First-principles data

* SrPbHf2O6 [P4/mmm]: WC calculated VBM–CBM gap 3.15 eV
* Ba2ZrSnO6 [P4/mmm], under uniaxial strain of +3% in the [001] direction: HSE06@PBE calculated min. direct gap 4.008 eV [experimental value: unstrained BaZr0.5Sn0.5O3 (alloy, Pm-3m): band gap 4.2 eV (UV-vis diffuse reflectance at room temperature)]
* Zr2GeSiO8 [I-4], +3% biaxial strain in the (110) plane: HSE06@PBE calculated VBM–CBM gap 5.72 eV
* TiMoN [Cmmm]: DFT-PBE formation enthalpy -0.82 eV atom⁻¹
* Fe2Si3 [P-4c2], ε_biax = +0.75% in the (001) plane: DFT-PBEsol calculated VBM–CBM gap 0.17 eV
* CSi3 [P3m1]: DFT (LDA) mean atomic volume 14.3 A^3/atom
* ordered W0.5Mo0.5O3 [Pmm2], ε_biax = -4.5% in the (001) plane: DFT-PBEsol (remark: doubtful) energy relative to the unstrained structure 72.40 meV atom⁻¹
* PdPtNi2 [R-3m]: PET-OMat-S (machine-learned potential) modulus of rigidity (Hill average) 81.78 GPa, VRH Young's modulus 215.5 GPa, C11 320.3 GPa, C12 146.2 GPa, C13 124.6 GPa, C33 341.9 GPa
* Cu2TeS4, atomically thin sheet: DFT (LDA) ionization potential (IP) 5.65 eV
* SnGeO4 [Cmmm], +1.5% biaxial strain in the (001) plane: rigid-ion Morse (force field) energy relative to the unstrained structure 6.841 meV atom⁻¹, average in-plane normal stress (+ tensile, − compressive) 6.696 GPa
* ordered Co2Ge0.5Sn0.5 [P-6m2]: DFT-PBEsol crystallographic density D_x 9.638 g/cc, avg. NN distance r_NN 2.392 Å, unit-cell parameter a 4.102 Å, lattice constant c 5.048 Å, average Co-site bond length (first coordination sphere) 2.621 Å
* tetragonal HfO2: DFT-PBE minimum optical phonon frequency ω_min at the Γ point (imaginary modes negative) 63.71 cm⁻¹